Calculated properties

compound & space group & case & theory & remark & result & lab value \\
\hline
InTl5Y2 & I4/mmm, no. 139 & - & GGA-PBE & - & cell volume per atom 27.0 Å³/atom & - \\
Al5PAs4 & I-4, no. 82 & -3% biaxial strain in the (001) plane & GGA-PBEsol & without LO-TO splitting & highest-frequency Γ mode without LO–TO splitting 427 cm^-1 & - \\
KAsO3 (potassium metaarsenate) & Fd-3m, no. 227 & at 16 GPa & PET-OMat-S (machine-learned potential) & - & cell volume per atom 11.5 Å³/atom & KAsO3 (P21/c) at ambient pressure: volume 17.18 Å³/atom (100 K, diffraction) \\
pyrite-type magnesium fluoride & - & at 5 GPa & r²SCAN & - & cell volume per atom 9.7 Å³/atom & MgF2 (P42/mnm) at ambient pressure: volume 10.87 Å³/atom (diffraction) \\
In4Sb3I3 & P2/m, no. 10 & -2.25% biaxial strain in the (001) plane, other dimensions held & GGA-PBEsol & - & DOS at EF 0.304 states/eV per atom; E_strained − E_unstrained 5.611 meV/atom; average of the two in-plane principal stresses (tension taken as positive) -1.313 GPa & - \\
B1 yttrium nitride & - & - & GGA-PBEsol & - & Hill-averaged shear modulus GH 128.9 GPa; Hill Young's modulus EH 309.0 GPa; c11 348.5 GPa; c12 82.29 GPa; c44 126.1 GPa; Poisson's ratio νH in the Hill approximation 0.199 & - \\
GeSi3O8 & P3, no. 143 & - & GGA-PBEsol & - & effective mass of electrons 0.62 m_e & - \\
Ga2PAs & P3m1 & on the lattice of In2PAs & GFN1-xTB (tight binding) & - & c44 23.43 GPa; Poisson's ratio νH in the Hill approximation 0.145; vL (polycrystal) 4.081 km/s; transverse elastic wave velocity in the polycrystal 2.630 km/s; Debye temperature from elastic wave velocities 285.6 K & - \\
SbNiO3 & R3, no. 146 & - & GGA-PBE & - & lowest zone-center optical phonon frequency (negative if imaginary) 111.7 cm^-1 & - \\
Al2GaSb3 & Imm2, no. 44 & -1% uniaxial strain along [010] & HSE06@PBE & - & calculated energy gap 1.19 eV & - \\
In2Ag9Au & P4/mmm, no. 123 & - & GGA-PBEsol & - & unit-cell parameter a 4.141 Å; lattice parameter c 12.16 Å; ρ_calc 11.13 g/cm3; average nearest-neighbor distance 2.883 Å; shortest Au nearest-neighbour distance 2.857 Å; maximum first-shell bond length around gold 2.928 Å & - \\
GaN (gallium nitride) & - & -1.5% biaxial strain in the (0001) plane & GW (G0W0 from PBE) & - & calculated min. direct gap 3.010 eV & unstrained GaN (P63mc): band gap 3.4 eV (bulk) \\
PbZrBa2O6 & Fm-3m, no. 225 & - & GGA-PBEsol & - & ρ_calc 7.375 g/cm3; average nearest-neighbor distance 2.262 Å; unit-cell parameter a 8.446 Å; mean distance between the lead site and the 6 closest atoms 2.153 Å & - \\
Al4AsPSb2 & P1, no. 1 & - & GGA-PBE & - & calculated energy gap 0.79 eV & - \\
Rh3Pt7 & P3m1, no. 156 & - & GGA-PBEsol & - & ρ_calc 18.95 g/cm3; average nearest-neighbor distance 2.700 Å; unit-cell parameter a 2.716 Å; lattice parameter c 22.96 Å; mean distance between the platinum site and the 12 closest atoms 2.764 Å & - \\
NbTaC2 & R-3m, no. 166 & - & GGA-PBEsol & - & DOS within ~0.2 eV of EF 0.328 states/eV per atom; mean carrier speed at the Fermi energy 7.640 10⁵ m/s & - \\